| compound | space group | system | method | remark | result | measured |
|---|---|---|---|---|---|---|
| CuNi | P4/mmm | - | WC | - | DOS near EF (about ±0.2 eV) 0.954 states/eV per atom; spin polarization near the Fermi level -60.54 %; largest on-site spin moment 0.571 Bohr magnetons | - |
| Ba₂FeI₆ | Fm-3m | - | SevenNet-l3i5 (machine-learned potential) | without LO-TO splitting | highest Γ-point phonon frequency 119 cm-1 | - |
| TiSiC₂ | Cm | +1.6% biaxial strain in the (001) plane | r2SCAN | doubtful | CBM effective mass 6.04 m_e | - |
| Ge7S2Se5 | C2/m | - | PBEsol | - | formation enthalpy -0.3 eV per atom | - |
| SiSn | P-3m1 | - | PET-MAD-S 1.6 (machine-learned potential) | - | bulk modulus B 55 GPa | - |
| FeSnF₄ | Cmmm | - | PBE | - | formation enthalpy -2.0 eV per atom | - |
| NiFe | Pm-3m | - | PBE | - | cell volume per atom 12 Å³/atom | NiFe (P4/mmm): volume = 11.49 Å³/atom (diffraction) |
| WAl | P4/mmm | - | optB88-vdW | - | formation enthalpy 0.1 eV per atom | - |
| GeTi₃O₈ | C2/m | - | PBEsol | - | cell volume per atom 10 Å³/atom | - |
| In₃NPAs | Imm2 | +4.5% shear strain between [010] and [001] | AM05 | - | calculated bandgap energy 0.0 eV | - |
| LuLaTe₆ | Amm2 | - | PBE+D3(BJ) | - | lattice parameter a 4.307 Å; b lattice parameter 4.324 Å; lattice parameter c 25.51 Å; mass density 7.547 g/cm^3; ⟨dNN⟩ 3.104 Å; smallest first-neighbour distance of lutetium 3.120 Å | - |
| ZrGeSi₂O₈ | P3m1 | - | MACE-MPA-0 (machine-learned potential) | - | lowest Γ-point phonon frequency excluding acoustic modes (imaginary reported as negative) -126.5 cm-1 | - |
| ordered SnSe₀.₂Te₀.₈ | I4/mmm | - | MACE-MPA-0 (machine-learned potential) | - | cell volume per atom 32 Å³/atom | - |
| tungsten dinitride | P-6m2 | -1% uniaxial strain along [1-100] | r2SCAN | - | lowest Γ-point phonon frequency excluding acoustic modes (imaginary reported as negative) 565.5 cm-1; mean clamped-ion dielectric constant 13.21; directionally averaged long-wavelength refractive index 3.634 | - |
| cubic rubidium sulphide | - | - | MACE-MPA-0 (machine-learned potential) | - | cell volume per atom 40 Å³/atom | volume = 37.31 Å³/atom (diffraction) |
| NbWS₂Te₂ | P-6m2 | - | r2SCAN+rVV10 | - | lattice parameter a 3.331 Å; lattice parameter c 13.74 Å; mass density 7.494 g/cm^3; ⟨dNN⟩ 2.618 Å; smallest first-neighbour distance of sulfur 2.448 Å; longest S bond length in the first coordination shell 2.448 Å | - |
| Y2ScBN4 | I4/mmm | - | SevenNet-l3i5 (machine-learned potential) | - | formation enthalpy -0.7 eV per atom | - |
| CuZn₂ScSe₄ | I-42m | -2% biaxial strain in the (001) plane | PBE | - | cell volume per atom 24 Å³/atom | - |
| Cu₅NiSn₂ | Amm2 | -1% biaxial strain in the (010) plane | LDA | - | cell volume per atom 13 Å³/atom | - |
| AuAlI₄ | R-3m | - | rVV10 | - | formation enthalpy -0.5 eV per atom | - |
| NiSnSe | P2₁3 | - | PET-MAD-S 1.6 (machine-learned potential) | - | cell volume per atom 19 Å³/atom | - |
| AuAg8In2Sb | Amm2 | - | PBE | - | formation enthalpy 0.0 eV per atom | - |
| FeCo₂PdB₄ | Pm | - | PET-OMat-S (machine-learned potential) | without LO-TO splitting | highest Γ-point phonon frequency 731 cm-1 | - |
| Cu3Al2 | C2/m | +0.5% biaxial strain in the (001) plane | PBEsol | - | cell volume per atom 13 Å³/atom | - |